{"formula": "rhombohedral CuAu₂AgIn₂", "sg": "#160", "xc": "DFT-r2SCAN", "ΔHf [eV per atom]": -0.07}
{"formula": "Lu6Se5", "sg": "C2/m", "xc": "PET-MAD-S 1.6 (machine-learned potential)", "B0 [GPa]": 79}
{"formula": "CsCl-type MgY", "observed": "formation enthalpy -25.2 kJ/mol (powder)", "xc": "BLYP", "ΔHf [eV per atom]": -0.10}
{"formula": "HfCrRuAl", "sg": "F-43m", "case": "+2.4% biaxial strain in the (111) plane", "xc": "r2SCANh", "maximum local spin moment [μ_B]": 3.449}
{"formula": "monoclinic Sr₃IrC₃P₂N", "sg": "#6", "xc": "LAK", "remark": "doubtful: it includes the strain energy of another functional's geometry", "ΔHf [eV per atom]": -0.52}
{"formula": "hexagonal Sc₃GeN₂", "sg": "#194", "case": "under 1.5 GPa", "xc": "DFT-r2SCAN", "length of lattice vector a [angstrom]": 3.216, "c-axis length [angstrom]": 18.66, "calculated density [g/cm^3]": 4.679, "mean distance to the closest neighbouring atom [angstrom]": 2.317, "shortest Ge–neighbor distance in the first coordination shell [angstrom]": 2.856, "longest Ge bond length in the first coordination shell [angstrom]": 3.216}
{"formula": "CaIn", "sg": "Pm-3m", "xc": "v2-sregTM", "density of electronic states g(E) within roughly 0.2 eV on either side of the Fermi level [states/eV per atom]": 0.479, "Fermi-surface average of vF [10⁵ m/s]": 8.969}
{"formula": "triclinic C₆H₅BrN₂", "sg": "#2", "case": "under 1 GPa", "xc": "HISS+SOC", "calculated minimum direct band gap [eV]": 3.445}